DFT results

According to DFT (LDA), AuCuSn2 (R3, rhombohedral) ((0001)-plane biaxial strain: +2%) has a density of electronic states g(E) within roughly 0.4 eV on either side of the Fermi level of 0.380 states/eV per atom. According to PET-OMat-S (machine-learned potential), ordered AuMnAs0.5Sb0.5 (P4mm, tetragonal) has an elastic tensor component C11 of 102.7 GPa, an elastic tensor component C12 of 110.2 GPa, an elastic tensor component C13 of 62.25 GPa, an elastic tensor component C33 of 120.8 GPa and an elastic tensor component C44 of 8.08 GPa. At the PET-OMat-S+D3(BJ) (machine-learned potential) level, Al2AsSb (R3m) (+4.5% shear strain between [1-100] and [0001]) shows a lowest ω_opt(Γ) (< 0 if imaginary) of 53.59 1/cm. According to DFT-r2SCAN, Ga6AsSb5 (Cm, monoclinic) has a lattice constant a of 15.91 angstrom, a b lattice parameter of 4.271 angstrom, a unit cell dimension c of 10.21 angstrom, a crystallographic density Dx of 5.490 g/cm3, a mean nearest-neighbour distance of 2.588 angstrom and a β (conventional cell) of 105.9 deg. According to PET-OMAD-S (machine-learned potential), wurtzite ZnS (P63mc) (+2.4% uniaxial strain along [11-20]) (remark: without LO-TO splitting) has an ω_max(Γ) of 335 1/cm. In the lab, unstrained ZnS (F-43m) shows a highest zone-centre phonon of 277 cm⁻¹ (Raman scattering at room temperature). At the DFT-r2SCAN level, CdGa2As2 (Cmmm, orthorhombic) (remark: doubtful) shows a density of electronic states g(E) within roughly 0.2 eV on either side of the Fermi level of 0.381 states/eV per atom. According to DFT-HSE06, MgSiN2 (R3m) has a computed bandgap of 2.83 eV. When MgSiN2 (Pna21) is measured, the band gap is 5.6 eV (X-ray emission and absorption). According to DFT-PBE, GaAlO3 (R-3, rhombohedral) (-2% uniaxial deformation along [11-20]) has a cell volume per atom of 9.3 A^3/atom. At the revTPSS level, YInN2 (P-3m1, trigonal) shows a ΔEf of -0.81 eV/atom. At the PET-MAD-S 1.6 (machine-learned potential) level, SiC (P-6m2, hexagonal) shows a cell volume per atom of 8.7 A^3/atom. Experimentally, SiC (27-layer polytype, R3m) has a volume of 10.34 Å³/atom (diffraction). According to DFT-r2SCAN, Cr3TlB4 (Pmmm) (remark: doubtful) has a cell volume per atom of 10.9 A^3/atom. At the DFT-HSE06 level, Sr2PtTeO6 (I4/m, tetragonal) (same cell size and shape as Sr2NiTeO6) shows a computed direct band gap of 0.219 eV. According to DFT-PBEsol, TaNbCN (P3m1, trigonal) (-3.6% equibiaxial strain in (10-10), other strain components zero) has a mean nearest-neighbour distance of 1.972 angstrom, a smallest first-neighbour distance of nitrogen of 1.975 angstrom and a longest center-to-vertex distance in the N coordination polyhedron of 2.028 angstrom. According to DFT-PBEsol, a sheet of ordered Hf0.5Zr0.5Se2 has an IP of 5.49 eV. According to DFT (LDA), Pb2TiSnO6 (I4/m) (+0.5% biaxial strain in the (110) plane) (remark: doubtful) has a hole effective mass (harmonic mean over directions) of 0.577 mₑ. At the rSCAN level, InLiMn2O4 (Pmm2, orthorhombic) shows a density of electronic states g(E) within roughly 0.2 eV on either side of the Fermi level of 0.064 states/eV per atom, a spin polarization near the Fermi level of 77.44 % and a largest on-site spin moment of 4.504 μ_B. At the WC level, NbMnN (I41md, tetragonal) ((001)-plane biaxial strain: +2%) shows a computed bandgap of 0.00 eV. According to GW (G0W0@PBE), ordered Sr0.5Ca0.5S (P4/mmm, tetragonal) has a computed bandgap of 4.11 eV. According to PET-OMat-S (machine-learned potential), RuCoAl2 (P4/mmm, tetragonal) (at 9 GPa) (remark: without LO-TO splitting) has an ω_max(Γ) of 395 1/cm. According to DFT-r2SCAN, In2CrO6 (P-31m, trigonal) has a computed bandgap of 0.60 eV. At the PET-OMat-S (machine-learned potential) level, HfTiVN3 (C2/m, monoclinic) shows a ΔEf of -1.52 eV/atom. According to GFN1-xTB (tight binding), wurtzite AlP has a cell volume per atom of 21.5 A^3/atom. According to PET-MAD-S 1.6 (machine-learned potential), WTi2SnS8 (C2/m, monoclinic) (+2% strain along the [001] axis, no transverse cell relaxation) has an energy relative to the unstrained structure of 1.756 meV atom⁻¹ and a uniaxial stress (tension positive) of 0.995 GPa. According to MACE-MPA-0+D3(BJ) (machine-learned potential), LuTaO4 (Immm) has a cell volume per atom of 12.8 A^3/atom. Experimentally, LuTaO4 (P2/c) has a volume of 11.92 Å³/atom (diffraction). According to SevenNet-0 (machine-learned potential), HfSi2GeO8 (Cm) has a lowest ω_opt(Γ) (< 0 if imaginary) of -45.33 1/cm. According to PET-MAD-S 1.6 (machine-learned potential), MgGeN2 (P3m1) (+1% biaxial strain in the (0001) plane, other dimensions held) has a lowest ω_opt(Γ) (< 0 if imaginary) of 174.6 1/cm. At the DFT (LDA) level, CSi3 (P-4m2, tetragonal) shows a density of electronic states g(E) within roughly 0.2 eV on either side of the Fermi level of 0.142 states/eV per atom. According to DFT-PBEsol, TaNbC2 (P-3m1) has a ΔEf of -0.66 eV/atom. According to DFT-PBEsol, FeCo2Si (Fm-3m, cubic) has a magnetic moment of 1.33 μB per atom. As measured, FeCo2Si (Fm-3m) has a saturation moment per atom of 1.5 μB (L2_1, 5 K, bulk, prepared at 1000 C). At the WC level, Nb5CN4 (R-3m) shows a density of electronic states g(E) within roughly 0.2 eV on either side of the Fermi level of 0.419 states/eV per atom. At the PBE+D3(BJ) level, ordered AlSb0.75As0.25 (P-43m, cubic) shows an effective mass of electrons of 0.17 mₑ. According to PBE+D3(BJ), rock-salt InSe has a bulk modulus B of 57 GPa. In the lab, InSe (Fm-3m) shows a bulk modulus of 51.2 GPa (rock-salt, high-pressure phase, equation of state extrapolated to zero pressure, powder XRD).